DFT results

Formula & Symmetry & Case & Theory & Remark & Result & measured \\
\hline
zincblende aluminium nitride & - & - & optB86b-vdW & - & ν_VRH 0.246; empirical-model Hv 18.36 GPa; polycrystalline P-wave velocity 10.59 km s⁻¹; transverse sound velocity vt of the polycrystalline aggregate 6.146 km s⁻¹; Debye temperature from elastic constants 925.2 K & AlN (P63mc): Knoop hardness = 1200 kgf/mm², or 11.77 GPa (ceramic, 100 g load), longitudinal speed of sound = 10.72 km/s (ceramic, hot pressed, 2 um grains, 1% voids), transverse speed of sound = 6360 m/s, Debye temperature = 988 K (300 K); AlN (hexagonal, P63mc): Poisson's ratio = 0.25 (ceramic) \\
SnPbGeSi & Pmm2, #25 & biaxially strained by -3% in the (001) plane & DFT-PBEsol & - & DOS within ~0.4 eV of EF 0.110 states/eV per atom; strain energy Es 14.03 meV atom⁻¹; mean biaxial stress (tension positive) -2.588 GPa & - \\
Hf3ZrO8 & I-42m & +1% uniaxial strain along [001] & DFT-PBEsol & - & mean lateral strain ε_lat -0.111 % & - \\
2H-carborundum & - & biaxially strained by -1.5% in the (0001) plane & DFT-PBE & without LO-TO splitting & ω_max(Γ) 827 cm⁻¹ & unstrained SiC (3-layer polytype, F-43m): highest zone-centre phonon = 795 cm⁻¹ (Raman) \\
ferroelectric orthorhombic hafnium(IV) oxide & - & +1% [100] uniaxial strain & HSE06@PBE & - & theoretical minimum direct band gap 6.540 eV & unstrained HfO2 (phase not stated): smallest direct gap = 5.9 eV \\
SiGe & Cm, #8 & - & PET-OMAD-S (machine-learned potential) & - & Voigt–Reuss–Hill shear modulus 44.93 GPa; E_Hill 112.7 GPa & - \\
CsKSnCl6 & F-43m, #216 & -2.4% [001] uniaxial strain & rev-vdW-DF2 & doubtful & harmonic mean of the directional hole effective masses 1.458 m_e & - \\
L12 FePd3 & Pm-3m, #221 & biaxially strained by +2.4% in the (110) plane & DFT-PBE & - & DOS within ~0.2 eV of EF 0.833 states/eV per atom; Fermi-surface average of vF 3.048 10⁵ m/s; spin polarization P close to the Fermi level -46.59 %; max. atomic spin moment ms 3.398 μB; strain energy Es 15.47 meV atom⁻¹; mean biaxial stress (tension positive) 6.726 GPa & unstrained FePd3 (Cu3Au (L1_2) type, ordered, Pm-3m): ordered moment = 3 μB (for Fe, extrapolated to 0 K, neutron diffraction and magnetization) \\
Cs2Rb2Cl3Br & P4mm & -0.8% biaxial strain in the (100) plane & DFT-r2SCAN & - & mean clamped-ion dielectric constant 2.612 & - \\
Mn3Fe3Sn2N2 & P-4m2, #115 & - & DFT-PBE & - & volume 12.0 Å³/atom & - \\
BiSbTe3 & R3m, #160 & - & PET-MAD-S 1.6+D3(BJ) (machine-learned potential) & - & volume 33.9 Å³/atom & - \\
Sn7Si5 & P3m1 & -1.2% uniaxial strain along [11-20] & DFT-PBEsol & - & strain energy Es 0.656 meV atom⁻¹; uniaxial normal stress (compression negative) -0.650 GPa & - \\
BaAlGaO3H2 & P-62c, #190 & - & DFT-PBEsol & - & crystal density 4.637 g/cm^3; average nearest-neighbor distance 1.902 Å; unit-cell parameter a 5.525 Å; unit-cell parameter c 7.696 Å; mean distance d_avg of the 2 nearest atoms from the H site 1.924 Å & - \\
TiTaW2Co12 & Amm2, #38 & - & PET-OMat-S (machine-learned potential) & - & volume 11.6 Å³/atom & - \\
BAlNP & P3m1 & - & DFT-PBEsol & - & crystal density 3.003 g/cm^3; average nearest-neighbor distance 1.824 Å; unit-cell parameter a 3.098 Å; unit-cell parameter c 11.02 Å; average distance from the B site to its first coordination shell 1.822 Å & - \\
TiSeTe & - & nanosheet, using the ZrSeTe cell parameters & DFT-PBE & - & ionization potential (IP) 4.97 eV & - \\
In2Ga3AlN6 & P3m1, #156 & - & PET-OMAD-S (machine-learned potential) & - & enthalpy of formation -0.48 eV per atom & - \\
FeNbTe4 & Pm, #6 & biaxially strained by +3% in the (001) plane & rev-vdW-DF2 & - & maximum distance from Fe to its first-shell neighbors 3.199 Å & - \\
YInSe2Cl2 & - & nanosheet & HSE06@PBE & doubtful & ionization potential (IP) 7.15 eV & - \\
Ga2BiBr & R3m, #160 & - & rev-vdW-DF2 & - & crystal density 5.317 g/cm^3; average nearest-neighbor distance 2.673 Å; unit-cell parameter a 4.468 Å; unit-cell parameter c 23.21 Å; mean distance d_avg of the 3 nearest atoms from the Bi site 2.715 Å & - \\
BiGaO3 & C2/m, #12 & -0.8% [001] uniaxial strain & HSE06@PBE & - & theoretical minimum direct band gap 2.738 eV & - \\
ScAg2 & I4/mmm & - & WC & doubtful: it includes the strain energy of another functional's geometry & enthalpy of formation -0.33 eV per atom & - \\
HgCd2S2Se & Imm2 & on the lattice of HgZn2S2Se & PW91 & - & conduction-band effective mass 0.08 m_e & - \\
InAl5P6 & Pmm2, #25 & using the InAl5As6 cell parameters & optB88-vdW & - & harmonic mean of the directional hole effective masses 0.482 m_e & - \\